Rb3Sb2Br9 in P-3m1
functional: HSE06 hybrid DFT
calculated minimum direct band gap: 2.33 eV
experiment: optical gap 2.48 eV (at an unstated temperature)

CaLiN in Pnma
functional: HSE06 hybrid DFT
calculated minimum direct band gap: 2.43 eV

AuO2Rb in Cmcm
functional: r²SCANh
calculated minimum direct band gap: 3.36 eV
ρ_calc: 6.08 g/cm³
energy relative to competing phases: -127 meV atom⁻¹
experiment: density 6.2 g/cm³ (KCuO2 type, X-ray diffraction)

AlF6MgTl in F-43m
functional: HSE06 hybrid DFT
calculated minimum direct band gap: 6.30 eV

Bi2K4Zn in C2221
functional: HSE06 hybrid DFT
calculated minimum direct band gap: 0.98 eV

Ba3Cd2O3Se2 in R3m
functional: r²SCAN+rVV10
calculated minimum direct band gap: 2.26 eV

BeNaP in P63/mmc
functional: HSE06 hybrid DFT
calculated minimum direct band gap: 2.54 eV

tetraphosphorus hexasulfide in P21/m
functional: HSE06 hybrid DFT
calculated minimum direct band gap: 3.00 eV

KMgBe3F9 in P-6c2
functional: r²SCAN0
calculated minimum direct band gap: 11.09 eV
ρ_calc: 2.49 g/cm³
energy relative to competing phases: -14 meV atom⁻¹

K2NaP in P63/mmc
functional: LAK
calculated minimum direct band gap: 1.08 eV

chlorine difluoride in P-1
functional: HSE06 hybrid DFT
calculated minimum direct band gap: 3.50 eV

AlBO6S in P1
functional: HSE06 hybrid DFT
calculated minimum direct band gap: 7.48 eV
ρ_calc: 2.11 g/cm³
energy relative to competing phases: 88 meV atom⁻¹

AgCuInGaSe4 in I-4
functional: HSE06 hybrid DFT
calculated minimum direct band gap: 1.04 eV

FLi3S in R-3c
functional: HSE06 hybrid DFT
calculated minimum direct band gap: 5.95 eV

niobium(IV) iodide in P21/c
functional: HSE06 hybrid DFT
calculated minimum direct band gap: 1.24 eV

CsSe3Ta in Pnma
functional: HSE06 hybrid DFT
calculated minimum direct band gap: 1.35 eV